formula	symmetry	case	functional	cell volume per atom [Å³ per atom]	lab value
Nb4Fe2Ge	P6/mmm	-	PBEsol	14.8	-
AgPtC	P-3	-	r2SCAN	12.8	-
CoKCsH3	P3m1	-	r2SCAN	26.4	-
Ni5Co3Sc2	P3m1	-	r2SCAN	12.6	-
CaAs	P63/mmc	non-spin-polarized	r2SCAN	26.3	CaAs (P-62m): volume 26.39 Å³/atom (diffraction)
RuSr2IO6	Pmn21	-	r2SCAN	17.3	-
Ba3B2	C2/m	-	r2SCAN	39.4	-
SnSe7	P-1	-	r²SCAN+rVV10	27.3	-
RbBeSb	P4/nmm	-	r2SCAN	28.0	-
WAlAuO6	P21/m	non-spin-polarized	r2SCAN	12.1	-
ordered MnNiGe0.5Si0.5	Pmc21	-	r2SCAN	12.6	-
MnCo3Ga8	P4/mmm	-	r2SCAN	15.2	-